Relaxed structures from a DFT study of Rh on Ga's site in Ga2O3 (R-3c)

They can include metastable forms and reference structures, such as a clean host or a free molecule. Learned potentials proposed many of the starting structures, and made any amorphous part.

A periodic cell (Ga31O48Rh), relaxed in HSE06 with forces of up to 0.22 eV/Å left:
80
Lattice="-4.9855 -8.6352 0 -9.971 0 0 -4.9855 -2.8784 -8.9624" pbc="T T T"
Ga -14.954 -8.636 -8.672
Ga -9.968 -8.639 -8.665
Ga -12.464 -4.318 -8.665
Ga -7.473 -4.316 -8.665
O -8.968 -10.05 -7.856
O -14.185 -4.479 -7.856
O -6.753 -2.743 -7.858
O -13.986 -10.074 -7.848
O -16.682 -8.753 -7.848
O -11.703 -8.76 -7.844
O -14.193 -7.078 -7.848
O -9.213 -7.063 -7.845
O -11.479 -5.76 -7.847
O -6.5 -5.759 -7.846
O -9.213 -4.447 -7.845
O -11.704 -2.751 -7.845
Ga -12.458 -7.196 -7.023
Ga -7.478 -7.194 -7.023
Ga -9.969 -2.883 -7.023
Rh -4.984 -2.883 -6.889
Ga -17.436 -10.06 -6.452
Ga -12.48 -10.074 -6.452
Ga -14.946 -5.776 -6.451
Ga -9.969 -5.758 -6.436
O -15.71 -10.205 -5.607
O -10.749 -10.19 -5.582
O -13.22 -8.51 -5.606
O -8.232 -8.509 -5.604
O -15.932 -7.198 -5.605
O -10.948 -7.195 -5.603
O -13.217 -5.89 -5.604
O -8.234 -5.89 -5.605
O -10.725 -4.194 -5.605
O -5.74 -4.219 -5.581
O -13.417 -2.866 -5.581
O -8.457 -2.88 -5.603
Ga -14.954 -8.637 -4.779
Ga -9.96 -8.619 -4.774
Ga -12.451 -4.335 -4.774
Ga -7.496 -4.32 -4.774
Ga -12.463 -7.203 -4.19
Ga -7.47 -7.195 -4.19
Ga -9.972 -2.875 -4.19
Ga -4.983 -2.879 -4.131
O -11.48 -8.638 -3.365
O -6.495 -8.635 -3.365
O -14.196 -7.326 -3.364
O -9.21 -7.322 -3.366
O -11.705 -5.629 -3.365
O -6.72 -5.626 -3.364
O -8.991 -4.319 -3.366
O -4 -4.322 -3.36
O -11.705 -3.007 -3.364
O -6.723 -3.01 -3.36
O -9.215 -1.31 -3.364
O -4.225 -1.306 -3.36
Ga -9.969 -5.758 -2.538
Ga -4.982 -5.763 -2.535
Ga -7.481 -1.44 -2.535
Ga -2.487 -1.437 -2.535
Ga -14.954 -8.637 -1.939
Ga -9.974 -8.635 -1.941
Ga -12.458 -4.315 -1.941
Ga -7.474 -4.324 -1.94
O -13.216 -8.771 -1.127
O -8.24 -8.766 -1.133
O -10.735 -7.068 -1.125
O -5.739 -7.068 -1.127
O -13.438 -5.753 -1.131
O -8.454 -5.767 -1.125
O -5.736 -4.451 -1.122
O -10.718 -4.444 -1.126
O -8.231 -2.758 -1.133
O -3.248 -2.75 -1.122
O -10.952 -1.44 -1.127
O -5.965 -1.443 -1.122
Ga -12.474 -7.198 -0.3
Ga -7.471 -7.208 -0.3
Ga -9.964 -2.87 -0.3
Ga -4.984 -2.88 -0.296

A periodic cell (Ga31O48Rh, charge -1, net moment 1 μB), relaxed in HSE06 with forces of up to 0.19 eV/Å left:
80
Lattice="-4.9855 -8.6352 0 -9.971 0 0 -4.9855 -2.8784 -8.9624" pbc="T T T"
Ga -14.969 -8.623 -8.664
Ga -9.974 -8.64 -8.665
Ga -12.455 -4.321 -8.669
Ga -7.498 -4.32 -8.671
O -8.919 -10.008 -7.889
O -11.704 -8.755 -7.851
O -14.162 -4.531 -7.891
O -6.94 -2.708 -7.921
O -14.041 -10.042 -7.836
O -16.677 -8.743 -7.837
O -14.194 -7.081 -7.84
O -9.213 -7.06 -7.843
O -11.48 -5.769 -7.847
O -6.506 -5.751 -7.847
O -9.24 -4.451 -7.845
O -11.711 -2.76 -7.834
Ga -12.462 -7.204 -7.022
Ga -7.472 -7.197 -7.023
Ga -9.973 -2.87 -7.019
Rh -4.971 -2.891 -6.948
Ga -12.464 -10.088 -6.471
Ga -14.94 -5.758 -6.451
Ga -17.458 -10.088 -6.43
Ga -9.966 -5.758 -6.435
O -15.704 -10.207 -5.591
O -10.751 -10.167 -5.585
O -13.215 -8.513 -5.603
O -8.232 -8.502 -5.602
O -15.928 -7.196 -5.601
O -10.948 -7.192 -5.605
O -13.207 -5.892 -5.598
O -8.229 -5.89 -5.609
O -10.705 -4.199 -5.594
O -5.742 -4.249 -5.557
O -8.457 -2.88 -5.598
O -13.29 -2.833 -5.412
Ga -14.95 -8.638 -4.785
Ga -9.966 -8.625 -4.779
Ga -7.482 -4.322 -4.775
Ga -12.421 -4.341 -4.746
Ga -12.463 -7.203 -4.193
Ga -7.471 -7.198 -4.193
Ga -9.962 -2.873 -4.185
Ga -4.95 -2.886 -4.207
O -11.49 -8.635 -3.357
O -6.494 -8.638 -3.37
O -14.194 -7.325 -3.365
O -9.216 -7.314 -3.38
O -11.696 -5.633 -3.363
O -8.982 -4.325 -3.37
O -6.702 -3.013 -3.372
O -9.208 -1.308 -3.362
O -4.242 -1.303 -3.36
O -6.719 -5.639 -3.348
O -3.992 -4.324 -3.342
O -11.657 -3.012 -3.291
Ga -9.964 -5.759 -2.534
Ga -4.972 -5.758 -2.533
Ga -7.476 -1.456 -2.542
Ga -2.5 -1.435 -2.544
Ga -9.992 -8.638 -1.96
Ga -7.467 -4.331 -1.954
Ga -14.954 -8.637 -1.937
Ga -12.456 -4.307 -1.933
O -8.267 -8.767 -1.184
O -8.229 -2.771 -1.158
O -13.216 -8.774 -1.126
O -10.744 -7.069 -1.132
O -5.739 -7.069 -1.127
O -8.46 -5.766 -1.13
O -13.431 -5.747 -1.144
O -5.739 -4.452 -1.119
O -10.715 -4.447 -1.113
O -3.258 -2.748 -1.112
O -10.958 -1.426 -1.115
O -5.974 -1.446 -1.12
Ga -12.475 -7.191 -0.294
Ga -7.502 -7.218 -0.319
Ga -9.959 -2.864 -0.303
Ga -4.992 -2.884 -0.295

A periodic cell (Ga31O48Rh, charge +4), relaxed in HSE06 with forces of up to 0.15 eV/Å left:
80
Lattice="-4.9855 -8.6352 0 -9.971 0 0 -4.9855 -2.8784 -8.9624" pbc="T T T"
Ga -14.954 -8.635 -8.657
Ga -10.043 -8.572 -8.711
Ga -7.497 -4.413 -8.708
Ga -12.364 -4.286 -8.711
O -9.16 -10.153 -7.816
O -13.932 -10.084 -7.845
O -16.72 -8.785 -7.847
O -11.736 -8.786 -7.814
O -9.238 -7.075 -7.845
O -14.208 -7.024 -7.846
O -6.458 -5.771 -7.82
O -11.478 -5.731 -7.843
O -9.194 -4.457 -7.844
O -14.171 -4.257 -7.792
O -6.548 -2.848 -7.814
O -11.71 -2.706 -7.823
Ga -7.521 -7.206 -7.017
Ga -12.454 -7.149 -7.014
Ga -9.935 -2.904 -7.02
Rh -4.976 -2.886 -6.888
Ga -17.302 -10.038 -6.391
Ga -12.553 -9.961 -6.379
Ga -15.002 -5.895 -6.379
Ga -9.973 -5.757 -6.407
O -8.264 -8.562 -5.65
O -8.386 -2.879 -5.658
O -15.632 -10.212 -5.577
O -10.752 -10.248 -5.604
O -13.254 -8.438 -5.573
O -15.98 -7.261 -5.574
O -10.967 -7.193 -5.596
O -8.23 -5.902 -5.601
O -13.252 -5.833 -5.648
O -10.719 -4.172 -5.598
O -5.695 -4.202 -5.615
O -13.452 -2.826 -5.633
Ga -9.953 -8.596 -4.759
Ga -12.441 -4.352 -4.753
Ga -7.519 -4.326 -4.758
Ga -14.956 -8.637 -4.705
Ga -12.46 -7.212 -4.159
Ga -7.466 -7.186 -4.159
Ga -9.991 -2.874 -4.158
Ga -5 -2.876 -3.964
O -11.473 -8.654 -3.372
O -9.198 -7.335 -3.361
O -11.726 -5.636 -3.359
O -6.716 -5.607 -3.375
O -8.994 -4.298 -3.362
O -4.006 -4.332 -3.362
O -11.73 -3.011 -3.369
O -6.747 -3.003 -3.35
O -4.215 -1.301 -3.357
O -6.499 -8.637 -3.326
O -14.198 -7.324 -3.326
O -9.218 -1.312 -3.328
Ga -9.971 -5.758 -2.564
Ga -4.998 -5.769 -2.545
Ga -7.49 -1.425 -2.541
Ga -2.478 -1.444 -2.545
Ga -14.961 -8.632 -1.908
Ga -9.942 -8.638 -1.933
Ga -12.48 -4.343 -1.931
Ga -7.493 -4.29 -1.932
O -8.2 -8.779 -1.076
O -13.225 -8.728 -1.061
O -10.678 -7.073 -1.128
O -5.776 -7.083 -1.068
O -13.472 -5.779 -1.08
O -8.481 -5.711 -1.127
O -10.755 -4.492 -1.128
O -5.752 -4.44 -1.133
O -3.25 -2.764 -1.131
O -8.242 -2.712 -1.074
O -10.915 -1.451 -1.053
O -5.952 -1.436 -1.131
Ga -12.385 -7.169 -0.365
Ga -7.54 -7.139 -0.363
Ga -9.99 -2.964 -0.366
Ga -4.983 -2.882 -0.285

A periodic cell (Ga31O48Rh, charge +4, net moment 2 μB), relaxed in HSE06 with forces of up to 0.14 eV/Å left:
80
Lattice="-4.9855 -8.6352 0 -9.971 0 0 -4.9855 -2.8784 -8.9624" pbc="T T T"
Ga -14.948 -8.645 -8.656
Ga -10.052 -8.574 -8.737
Ga -7.498 -4.43 -8.72
Ga -12.339 -4.278 -8.722
O -16.713 -8.791 -7.852
O -9.243 -7.087 -7.853
O -14.217 -7.036 -7.851
O -11.47 -5.734 -7.855
O -13.921 -10.092 -7.847
O -11.732 -8.794 -7.815
O -6.467 -5.782 -7.825
O -9.189 -4.462 -7.849
O -14.125 -4.283 -7.781
O -6.523 -2.86 -7.798
O -11.698 -2.702 -7.828
O -9.162 -10.123 -7.746
Ga -7.532 -7.219 -7.026
Ga -12.458 -7.143 -7.032
Ga -9.928 -2.908 -7.021
Rh -4.999 -2.853 -6.815
Ga -17.298 -10.046 -6.387
Ga -12.571 -9.943 -6.358
Ga -15.034 -5.903 -6.383
Ga -9.976 -5.756 -6.41
O -8.27 -8.565 -5.655
O -13.264 -5.793 -5.701
O -8.392 -2.875 -5.657
O -15.629 -10.209 -5.574
O -10.793 -10.229 -5.559
O -13.266 -8.415 -5.573
O -15.99 -7.267 -5.57
O -10.979 -7.188 -5.601
O -8.234 -5.905 -5.609
O -10.722 -4.172 -5.604
O -5.696 -4.211 -5.598
O -13.451 -2.817 -5.603
Ga -9.958 -8.595 -4.764
Ga -12.443 -4.34 -4.758
Ga -7.522 -4.326 -4.763
Ga -14.962 -8.634 -4.693
Ga -12.456 -7.214 -4.159
Ga -7.471 -7.187 -4.166
Ga -9.986 -2.872 -4.163
Ga -5.001 -2.877 -3.951
O -11.476 -8.652 -3.365
O -9.201 -7.334 -3.367
O -11.729 -5.636 -3.373
O -6.721 -5.609 -3.381
O -8.997 -4.299 -3.366
O -4.001 -4.334 -3.357
O -11.722 -3.006 -3.366
O -4.216 -1.296 -3.353
O -6.499 -8.635 -3.32
O -14.195 -7.319 -3.334
O -6.752 -3.009 -3.345
O -9.218 -1.305 -3.324
Ga -9.972 -5.758 -2.57
Ga -5.004 -5.772 -2.558
Ga -2.477 -1.443 -2.551
Ga -7.491 -1.424 -2.545
Ga -14.957 -8.629 -1.899
Ga -9.932 -8.644 -1.941
Ga -12.487 -4.349 -1.941
Ga -7.492 -4.286 -1.941
O -8.191 -8.785 -1.077
O -10.662 -7.077 -1.135
O -5.775 -7.077 -1.076
O -13.468 -5.787 -1.083
O -8.478 -5.708 -1.131
O -10.76 -4.503 -1.137
O -5.749 -4.439 -1.143
O -3.248 -2.767 -1.139
O -8.24 -2.713 -1.077
O -5.947 -1.44 -1.139
O -13.23 -8.721 -1.034
O -10.898 -1.449 -1.022
Ga -12.361 -7.161 -0.374
Ga -7.54 -7.138 -0.375
Ga -9.987 -2.988 -0.373
Ga -4.979 -2.888 -0.288

A periodic cell (Ga31O48Rh, charge +4, net moment 2 μB), relaxed in HSE06 with forces of up to 0.15 eV/Å left:
80
Lattice="-4.9855 -8.6352 0 -9.971 0 0 -4.9855 -2.8784 -8.9624" pbc="T T T"
Ga -14.952 -8.634 -8.664
Ga -10.033 -8.599 -8.724
Ga -7.476 -4.395 -8.719
Ga -12.395 -4.29 -8.722
O -13.934 -10.082 -7.858
O -16.716 -8.791 -7.857
O -9.229 -7.081 -7.858
O -14.209 -7.029 -7.858
O -11.475 -5.734 -7.855
O -9.187 -4.456 -7.856
O -9.121 -10.14 -7.784
O -11.732 -8.783 -7.843
O -6.461 -5.77 -7.844
O -14.181 -4.296 -7.778
O -6.592 -2.835 -7.782
O -11.705 -2.72 -7.836
Ga -12.456 -7.164 -7.038
Ga -7.502 -7.203 -7.038
Ga -9.936 -2.897 -7.048
Rh -4.983 -2.883 -6.884
Ga -17.341 -10.052 -6.407
Ga -12.533 -9.987 -6.401
Ga -14.986 -5.867 -6.4
Ga -9.97 -5.767 -6.43
O -15.653 -10.22 -5.595
O -10.764 -10.235 -5.597
O -13.248 -8.459 -5.593
O -8.253 -8.543 -5.64
O -15.97 -7.251 -5.595
O -10.961 -7.197 -5.617
O -13.236 -5.859 -5.641
O -8.228 -5.898 -5.623
O -10.725 -4.183 -5.61
O -5.692 -4.212 -5.597
O -8.422 -2.88 -5.644
O -13.445 -2.828 -5.602
Ga -9.959 -8.606 -4.77
Ga -12.463 -4.342 -4.772
Ga -7.501 -4.323 -4.767
Ga -14.95 -8.636 -4.719
Ga -12.465 -7.208 -4.185
Ga -7.466 -7.193 -4.175
Ga -9.969 -2.875 -4.167
Ga -4.988 -2.877 -4.002
O -11.469 -8.644 -3.385
O -9.198 -7.329 -3.375
O -11.717 -5.631 -3.372
O -6.718 -5.613 -3.388
O -8.987 -4.303 -3.375
O -3.997 -4.332 -3.354
O -11.717 -3.008 -3.393
O -6.739 -3.003 -3.355
O -4.21 -1.299 -3.351
O -6.493 -8.635 -3.346
O -14.197 -7.323 -3.346
O -9.213 -1.308 -3.346
Ga -9.964 -5.755 -2.57
Ga -5.002 -5.774 -2.558
Ga -7.483 -1.419 -2.553
Ga -2.467 -1.443 -2.551
Ga -14.952 -8.635 -1.915
Ga -9.943 -8.645 -1.948
Ga -12.491 -4.347 -1.938
Ga -7.484 -4.285 -1.944
O -8.2 -8.773 -1.088
O -13.213 -8.738 -1.088
O -10.675 -7.075 -1.137
O -5.771 -7.083 -1.091
O -13.466 -5.788 -1.091
O -8.481 -5.709 -1.141
O -10.758 -4.493 -1.144
O -5.747 -4.447 -1.14
O -3.248 -2.764 -1.133
O -8.248 -2.717 -1.089
O -10.928 -1.46 -1.095
O -5.956 -1.436 -1.137
Ga -12.385 -7.181 -0.378
Ga -7.531 -7.132 -0.377
Ga -9.995 -2.961 -0.376
Ga -4.99 -2.881 -0.31

A periodic cell (Ga31O48Rh, charge +4), relaxed in DD-RSH-CAM with forces of up to 0.16 eV/Å left:
80
Lattice="-4.9855 -8.6352 0 -9.971 0 0 -4.9855 -2.8784 -8.9624" pbc="T T T"
Ga -14.954 -8.634 -8.663
Ga -10.061 -8.554 -8.73
Ga -7.503 -4.435 -8.725
Ga -12.345 -4.28 -8.724
O -9.195 -10.157 -7.793
O -13.928 -10.082 -7.845
O -16.723 -8.791 -7.847
O -11.74 -8.786 -7.816
O -9.24 -7.076 -7.848
O -14.211 -7.021 -7.845
O -6.459 -5.776 -7.821
O -11.478 -5.729 -7.845
O -9.193 -4.458 -7.847
O -14.162 -4.239 -7.775
O -6.532 -2.867 -7.802
O -11.707 -2.701 -7.824
Ga -7.524 -7.211 -7.009
Ga -12.456 -7.146 -7.006
Ga -9.929 -2.905 -7.01
Rh -4.975 -2.89 -6.903
Ga -17.293 -10.042 -6.382
Ga -12.556 -9.955 -6.374
Ga -15.007 -5.903 -6.375
Ga -9.973 -5.756 -6.413
O -8.389 -2.875 -5.657
O -10.753 -10.26 -5.604
O -15.629 -10.21 -5.571
O -8.26 -8.563 -5.65
O -13.256 -8.437 -5.568
O -15.979 -7.264 -5.57
O -10.965 -7.194 -5.598
O -8.23 -5.901 -5.602
O -13.254 -5.84 -5.644
O -10.719 -4.174 -5.599
O -5.687 -4.197 -5.618
O -13.458 -2.821 -5.632
Ga -9.947 -8.599 -4.756
Ga -12.444 -4.355 -4.752
Ga -7.521 -4.32 -4.756
Ga -14.955 -8.636 -4.691
Ga -12.459 -7.214 -4.163
Ga -7.463 -7.183 -4.164
Ga -9.994 -2.873 -4.162
Ga -4.997 -2.875 -3.98
O -11.472 -8.655 -3.374
O -9.195 -7.335 -3.363
O -11.727 -5.637 -3.36
O -6.715 -5.604 -3.379
O -8.994 -4.296 -3.364
O -4.005 -4.33 -3.358
O -11.731 -3.012 -3.371
O -4.216 -1.301 -3.351
O -6.499 -8.635 -3.321
O -14.198 -7.325 -3.321
O -6.743 -3.003 -3.348
O -9.219 -1.311 -3.321
Ga -9.97 -5.757 -2.564
Ga -4.998 -5.768 -2.546
Ga -7.487 -1.425 -2.541
Ga -2.478 -1.445 -2.544
Ga -14.961 -8.632 -1.906
Ga -9.937 -8.64 -1.943
Ga -12.484 -4.346 -1.941
Ga -7.494 -4.284 -1.943
O -8.196 -8.779 -1.072
O -13.222 -8.723 -1.05
O -10.669 -7.073 -1.133
O -5.781 -7.08 -1.061
O -13.474 -5.784 -1.075
O -8.482 -5.704 -1.132
O -10.759 -4.496 -1.132
O -5.755 -4.435 -1.137
O -3.253 -2.768 -1.134
O -8.245 -2.707 -1.071
O -5.949 -1.434 -1.133
O -10.916 -1.457 -1.049
Ga -12.368 -7.166 -0.37
Ga -7.549 -7.129 -0.367
Ga -9.995 -2.975 -0.368
Ga -4.985 -2.88 -0.281

A periodic cell (Ga31O48Rh, charge +4, net moment 2 μB), relaxed in DD-RSH-CAM with forces of up to 0.12 eV/Å left:
80
Lattice="-4.9855 -8.6352 0 -9.971 0 0 -4.9855 -2.8784 -8.9624" pbc="T T T"
Ga -7.499 -4.451 -8.754
Ga -14.955 -8.62 -8.663
Ga -10.083 -8.544 -8.738
Ga -12.312 -4.267 -8.738
O -13.932 -10.071 -7.858
O -16.707 -8.787 -7.855
O -9.246 -7.071 -7.856
O -11.474 -5.724 -7.854
O -9.182 -4.465 -7.857
O -9.169 -10.056 -7.768
O -11.756 -8.776 -7.82
O -14.218 -7.002 -7.845
O -6.459 -5.777 -7.814
O -14.149 -4.18 -7.828
O -11.682 -2.697 -7.829
O -6.596 -2.912 -7.728
Ga -7.536 -7.221 -7.026
Ga -12.461 -7.132 -7.018
Ga -9.909 -2.911 -7.024
Rh -4.982 -2.892 -6.759
Ga -17.26 -10.061 -6.386
Ga -12.559 -9.935 -6.379
Ga -9.97 -5.759 -6.413
Ga -15.041 -5.937 -6.341
O -8.284 -8.592 -5.697
O -13.265 -5.819 -5.676
O -8.375 -2.877 -5.675
O -15.61 -10.215 -5.565
O -10.774 -10.249 -5.57
O -13.262 -8.427 -5.563
O -15.998 -7.295 -5.557
O -10.972 -7.196 -5.605
O -8.227 -5.916 -5.605
O -10.712 -4.178 -5.611
O -5.686 -4.248 -5.554
O -13.428 -2.82 -5.607
Ga -9.956 -8.603 -4.762
Ga -12.436 -4.35 -4.761
Ga -7.516 -4.329 -4.764
Ga -14.952 -8.646 -4.673
Ga -12.458 -7.216 -4.167
Ga -7.467 -7.186 -4.165
Ga -9.985 -2.88 -4.172
Ga -4.993 -2.886 -3.944
O -11.477 -8.652 -3.366
O -9.197 -7.338 -3.377
O -11.726 -5.639 -3.376
O -6.714 -5.618 -3.366
O -8.99 -4.3 -3.378
O -11.722 -3.013 -3.379
O -4.213 -1.301 -3.352
O -6.501 -8.638 -3.325
O -14.201 -7.325 -3.317
O -3.995 -4.336 -3.344
O -6.744 -3.009 -3.339
O -9.216 -1.311 -3.316
Ga -9.973 -5.756 -2.573
Ga -2.469 -1.449 -2.557
Ga -4.995 -5.771 -2.549
Ga -7.487 -1.427 -2.549
Ga -9.93 -8.643 -1.955
Ga -12.489 -4.351 -1.953
Ga -7.493 -4.274 -1.954
Ga -14.965 -8.637 -1.895
O -8.198 -8.773 -1.082
O -10.66 -7.07 -1.149
O -13.474 -5.785 -1.084
O -8.493 -5.685 -1.141
O -10.763 -4.494 -1.14
O -5.757 -4.436 -1.143
O -3.257 -2.772 -1.145
O -8.241 -2.702 -1.08
O -10.925 -1.463 -1.057
O -5.944 -1.436 -1.145
O -13.241 -8.713 -1.007
O -5.786 -7.107 -1.019
Ga -12.349 -7.146 -0.38
Ga -7.582 -7.113 -0.391
Ga -9.991 -2.975 -0.38
Ga -4.981 -2.882 -0.283

A periodic cell (Ga31O48Rh, charge +3, net moment 3 μB), relaxed in DD-RSH-CAM with forces of up to 0.12 eV/Å left:
80
Lattice="-4.9855 -8.6352 0 -9.971 0 0 -4.9855 -2.8784 -8.9624" pbc="T T T"
Ga -14.953 -8.634 -8.668
Ga -10.051 -8.575 -8.743
Ga -7.49 -4.423 -8.747
Ga -12.377 -4.278 -8.734
O -13.932 -10.078 -7.861
O -16.71 -8.795 -7.862
O -9.237 -7.082 -7.866
O -14.213 -7.03 -7.861
O -11.483 -5.731 -7.865
O -9.186 -4.459 -7.865
O -9.155 -10.115 -7.763
O -11.739 -8.778 -7.846
O -6.467 -5.781 -7.85
O -6.601 -2.878 -7.76
O -11.701 -2.71 -7.845
O -14.147 -4.296 -7.746
Ga -12.458 -7.152 -7.028
Ga -7.516 -7.217 -7.031
Ga -9.928 -2.905 -7.031
Rh -4.981 -2.89 -6.815
Ga -17.313 -10.064 -6.39
Ga -12.533 -9.967 -6.387
Ga -15.004 -5.873 -6.391
Ga -9.969 -5.759 -6.432
O -8.259 -8.558 -5.661
O -13.241 -5.849 -5.651
O -8.399 -2.88 -5.661
O -15.634 -10.21 -5.589
O -10.785 -10.214 -5.57
O -13.252 -8.445 -5.588
O -15.972 -7.257 -5.591
O -10.963 -7.193 -5.621
O -8.228 -5.907 -5.623
O -10.713 -4.18 -5.622
O -5.699 -4.243 -5.567
O -13.417 -2.819 -5.572
Ga -9.962 -8.611 -4.777
Ga -12.442 -4.338 -4.776
Ga -7.5 -4.328 -4.777
Ga -14.954 -8.635 -4.715
Ga -12.461 -7.202 -4.19
Ga -7.469 -7.192 -4.192
Ga -9.974 -2.876 -4.191
Ga -4.985 -2.879 -4.025
O -11.476 -8.638 -3.377
O -9.196 -7.333 -3.381
O -11.719 -5.635 -3.377
O -6.722 -5.621 -3.377
O -8.989 -4.302 -3.381
O -11.708 -3.012 -3.379
O -6.496 -8.639 -3.346
O -14.2 -7.323 -3.341
O -3.998 -4.331 -3.35
O -6.734 -3.005 -3.348
O -9.21 -1.307 -3.342
O -4.218 -1.3 -3.349
Ga -9.968 -5.758 -2.579
Ga -5.001 -5.77 -2.563
Ga -7.48 -1.418 -2.557
Ga -2.469 -1.449 -2.564
Ga -9.931 -8.648 -1.966
Ga -12.491 -4.348 -1.964
Ga -7.488 -4.277 -1.965
Ga -14.956 -8.635 -1.923
O -8.193 -8.769 -1.093
O -13.221 -8.721 -1.067
O -10.658 -7.077 -1.147
O -5.782 -7.094 -1.068
O -13.466 -5.793 -1.091
O -8.484 -5.694 -1.148
O -10.765 -4.503 -1.147
O -5.751 -4.443 -1.146
O -3.253 -2.766 -1.147
O -8.254 -2.712 -1.091
O -10.915 -1.462 -1.075
O -5.955 -1.433 -1.143
Ga -12.351 -7.169 -0.381
Ga -7.559 -7.116 -0.382
Ga -10.002 -2.986 -0.379
Ga -4.988 -2.878 -0.294

A periodic cell (Ga31O48Rh, charge +2, net moment 2 μB), relaxed in DD-RSH-CAM with forces of up to 0.25 eV/Å left:
80
Lattice="-4.9855 -8.6352 0 -9.971 0 0 -4.9855 -2.8784 -8.9624" pbc="T T T"
Ga -7.502 -4.418 -8.759
Ga -14.97 -8.643 -8.673
Ga -9.977 -8.644 -8.669
Ga -12.434 -4.297 -8.694
O -13.917 -10.087 -7.859
O -14.197 -7.051 -7.86
O -9.221 -7.072 -7.852
O -6.475 -5.763 -7.859
O -11.476 -5.746 -7.855
O -9.184 -4.451 -7.857
O -8.986 -10.093 -7.827
O -16.695 -8.76 -7.848
O -11.721 -8.802 -7.841
O -14.156 -4.379 -7.759
O -6.522 -2.863 -7.779
O -11.69 -2.735 -7.845
Ga -12.445 -7.171 -7.026
Ga -7.493 -7.192 -7.017
Ga -9.949 -2.895 -7.035
Rh -4.975 -2.901 -6.87
Ga -17.394 -10.038 -6.452
Ga -12.522 -9.98 -6.385
Ga -14.951 -5.836 -6.434
Ga -9.965 -5.758 -6.433
O -15.685 -10.206 -5.612
O -10.748 -10.207 -5.597
O -13.247 -8.461 -5.588
O -8.234 -8.511 -5.605
O -15.949 -7.211 -5.598
O -10.953 -7.198 -5.617
O -13.216 -5.879 -5.616
O -8.228 -5.884 -5.614
O -10.719 -4.183 -5.618
O -5.696 -4.221 -5.595
O -8.411 -2.873 -5.649
O -13.464 -2.845 -5.599
Ga -9.955 -8.601 -4.768
Ga -12.442 -4.349 -4.768
Ga -7.507 -4.32 -4.764
Ga -14.972 -8.633 -4.743
Ga -12.473 -7.201 -4.185
Ga -7.474 -7.189 -4.195
Ga -9.984 -2.87 -4.204
Ga -4.986 -2.87 -4.031
O -11.475 -8.639 -3.382
O -6.5 -8.632 -3.353
O -9.206 -7.323 -3.356
O -11.718 -5.632 -3.37
O -6.725 -5.613 -3.374
O -8.994 -4.3 -3.382
O -4.006 -4.328 -3.358
O -11.721 -3.012 -3.39
O -6.735 -2.997 -3.354
O -9.222 -1.31 -3.367
O -14.21 -7.324 -3.345
O -4.22 -1.295 -3.345
Ga -9.979 -5.75 -2.56
Ga -2.472 -1.445 -2.567
Ga -5.001 -5.77 -2.53
Ga -7.493 -1.409 -2.541
Ga -12.484 -4.345 -1.953
Ga -7.483 -4.285 -1.953
Ga -14.961 -8.64 -1.936
Ga -9.962 -8.638 -1.936
O -3.268 -2.766 -1.151
O -13.219 -8.769 -1.124
O -8.201 -8.761 -1.083
O -10.712 -7.073 -1.118
O -5.77 -7.094 -1.085
O -13.462 -5.778 -1.112
O -8.489 -5.707 -1.143
O -10.752 -4.473 -1.144
O -5.756 -4.464 -1.125
O -8.251 -2.734 -1.101
O -10.945 -1.463 -1.112
O -5.962 -1.444 -1.128
Ga -7.537 -7.111 -0.385
Ga -9.989 -2.94 -0.351
Ga -12.452 -7.204 -0.317
Ga -5.004 -2.898 -0.291

A periodic cell (Ga31O48Rh, charge +1, net moment 1 μB), relaxed in DD-RSH-CAM with forces of up to 0.32 eV/Å left:
80
Lattice="-4.9855 -8.6352 0 -9.971 0 0 -4.9855 -2.8784 -8.9624" pbc="T T T"
Ga -14.954 -8.637 -8.678
Ga -9.982 -8.628 -8.677
Ga -12.445 -4.309 -8.681
Ga -7.476 -4.344 -8.682
O -13.962 -10.083 -7.851
O -16.695 -8.762 -7.851
O -14.194 -7.061 -7.853
O -9.007 -10.079 -7.846
O -11.712 -8.773 -7.84
O -9.217 -7.068 -7.846
O -11.48 -5.753 -7.848
O -6.484 -5.764 -7.844
O -14.185 -4.423 -7.835
O -9.206 -4.449 -7.845
O -6.685 -2.783 -7.832
O -11.705 -2.738 -7.843
Ga -12.452 -7.188 -7.02
Ga -7.486 -7.193 -7.019
Ga -9.966 -2.89 -7.02
Rh -4.986 -2.881 -6.886
Ga -17.408 -10.048 -6.449
Ga -12.502 -10.045 -6.437
Ga -14.952 -5.807 -6.445
Ga -9.969 -5.758 -6.434
O -15.701 -10.205 -5.606
O -10.738 -10.204 -5.605
O -13.228 -8.497 -5.602
O -8.232 -8.515 -5.61
O -15.939 -7.207 -5.602
O -10.949 -7.197 -5.605
O -13.222 -5.886 -5.611
O -8.23 -5.888 -5.606
O -10.729 -4.191 -5.607
O -5.729 -4.203 -5.609
O -13.448 -2.869 -5.617
O -8.448 -2.876 -5.614
Ga -14.956 -8.636 -4.76
Ga -9.951 -8.61 -4.768
Ga -12.451 -4.347 -4.767
Ga -7.507 -4.317 -4.767
Ga -12.462 -7.206 -4.189
Ga -7.468 -7.191 -4.19
Ga -9.979 -2.875 -4.192
Ga -4.989 -2.877 -4.073
O -11.471 -8.646 -3.377
O -6.496 -8.634 -3.36
O -14.196 -7.325 -3.359
O -9.204 -7.325 -3.363
O -11.711 -5.633 -3.363
O -6.717 -5.613 -3.377
O -8.993 -4.311 -3.366
O -4.006 -4.325 -3.363
O -11.72 -3.01 -3.379
O -6.729 -3.003 -3.359
O -9.216 -1.311 -3.363
O -4.219 -1.307 -3.36
Ga -9.97 -5.757 -2.543
Ga -4.989 -5.769 -2.532
Ga -7.486 -1.428 -2.532
Ga -2.477 -1.44 -2.533
Ga -14.955 -8.637 -1.944
Ga -9.962 -8.635 -1.941
Ga -12.464 -4.327 -1.944
Ga -7.481 -4.313 -1.943
O -13.215 -8.765 -1.125
O -8.222 -8.767 -1.11
O -10.72 -7.071 -1.127
O -5.747 -7.071 -1.121
O -13.447 -5.764 -1.116
O -8.461 -5.752 -1.128
O -10.728 -4.456 -1.129
O -5.742 -4.449 -1.126
O -3.249 -2.757 -1.128
O -8.236 -2.745 -1.115
O -10.948 -1.448 -1.123
O -5.96 -1.441 -1.126
Ga -12.453 -7.2 -0.315
Ga -7.482 -7.182 -0.316
Ga -9.975 -2.892 -0.316
Ga -4.984 -2.882 -0.29
